Formula & Symmetry & Case & Functional & Remark & Computed direct gap Eg,dir [eV] & expt. \\
\hline
GaBAsSb (11-20) & R3m, no. 160 & 7.6 Å slab & HSE06@PBE & - & 1.585 & - \\
ordered CdS0.5Se0.5 (11-20) & P3m1, no. 156 & 4.2 Å slab & GGA-PBE & - & 2.282 & - \\
RbKGeF6 (11-20) & P3m1, no. 156 & 11.7 Å slab & HSE06@PBE & - & 7.600 & - \\
β-PbO & Pbcm & - & HSE06@PBE & - & 3.188 & PbO (P4/nmm): smallest direct gap 2.84 eV (300 K, optical absorption) \\
HfZrS4 & C2/m & - & PBE0@PBE & - & 2.327 & - \\
wurtzite ZnS & P63mc & (10-10) surface, 6.7 Å film & HSE06@PBE & - & 3.466 & bulk ZnS (2H, P63mc): band gap 3.91 eV (2 K, gap at Gamma) \\
InGa5Se6 & Cm, no. 8 & ultrathin sheet, 1 monolayer & PBE+D3(BJ) & - & 2.020 & - \\
InGa2P3 (11-20) & P3m1, no. 156 & 7.9 Å slab & HSE06@PBE & - & 2.313 & - \\
orthorhombic GeS & - & - & LDA & - & 1.060 & smallest direct gap 1.59 eV (single crystal, 295 K, photoreflectance) \\
In2GaSbAs2 & P3m1 & (11-20) surface, 8.8 Å film & HSEsol & - & 1.347 & - \\
GeSSe & P3m1, no. 156 & ultrathin sheet, 1 monolayer & r²SCAN & - & 1.008 & - \\
Nb2SeS3Br4 & Cm, no. 8 & ultrathin sheet, 3 layers thick & HSE06@PBE & - & 2.120 & - \\
monoclinic GaTe & - & ultrathin sheet, 1 monolayer & HSE06@PBE & doubtful: the k-mesh, or the interpolation on it, may be too coarse & 1.767 & GaTe (C2/m): band gap 1.67 eV (nanostructure, 4 layers, room-temperature photoluminescence peak) \\
SiGeO4 & P21 & (100) surface, 4.4 Å film & HSEsol & - & 6.047 & - \\
4H-SnS2 & - & ultrathin sheet, 1 monolayer & LDA & - & 1.740 & bulk SnS2 (P-3m1): smallest direct gap 2.88 eV (optical measurement) \\
wurtzite ZnSe (11-20) & - & 6.1 Å slab & PBEsol+D3(BJ) & - & 2.272 & bulk ZnSe (wurtzite, P63mc): band gap 2.8 eV (300 K, direct) \\
rocksalt BaS (110) & Fm-3m, no. 225 & 20.2 Å slab & HSE06 & - & 2.596 & bulk BaS (NaCl structure, Fm-3m): smallest direct gap 3.94 eV (2 K, at X) \\
NaNbCl6 & P21/c, no. 14 & ultrathin sheet, 1 monolayer & HSE06@PBE & - & 3.932 & - \\
Ga2S2Te & I41md, no. 109 & - & PBE+D3(BJ) & - & 2.153 & - \\
zinc-blende AlP & F-43m & (110) surface, 11.6 Å film & HSE06 & - & 2.407 & bulk AlP (F-43m): smallest direct gap 3.6 eV (298 K) \\
SiCO4 (110) & C2221, no. 20 & 13.3 Å slab & GGA-PBE & - & 2.881 & - \\
NbP (110) & I41md, no. 109 & 8.2 Å slab & GGA-PBE & doubtful: the gap is so narrow that the bands may be crossed or inverted & 0.208 & - \\
PbCa2F6 & P-3m1, no. 164 & - & PBE0@PBE & - & 7.037 & - \\
ordered GeS0.5Te0.5 (010) & Cm, no. 8 & 4.0 Å slab & PBE0@PBE & - & 2.200 & - \\
LaNbO4 (001) & I41/a, no. 88 & 8.6 Å slab & PBE0@PBE & - & 6.708 & bulk LaNbO4 (monoclinic fergusonite, C2/c): band gap 4.35 eV (powder, UV-vis diffuse reflectance) \\
WSeTe & P63mc, no. 186 & ultrathin sheet, 3 layers thick & r²SCAN & - & 0.323 & - \\
ordered Ba0.5Sr0.5F2 (11-20) & R-3m, no. 166 & 6.4 Å slab & revTPSS & - & 5.430 & - \\
NaMgF3 & Pnma & (001) surface, 8.0 Å film & HSE06@PBE & - & 8.041 & - \\
wurtzite GaAs & P63mc, no. 186 & - & rSCAN & - & 0.887 & GaAs (zincblende, F-43m): band gap 1.42 eV (297 K, earlier measurement quoted from literature) \\
ScInAl2N4 & P3m1 & (11-20) surface, 8.3 Å film & HSE06 & - & 2.478 & - \\
ZrO2 & - & film, in (010) orientation,, approximately 8 Å thick & LDA & - & 2.418 & - \\
Na2Li2TeSe (11-20) & R3m, no. 160 & 11.8 Å slab & HSE06@PBE & - & 2.995 & - \\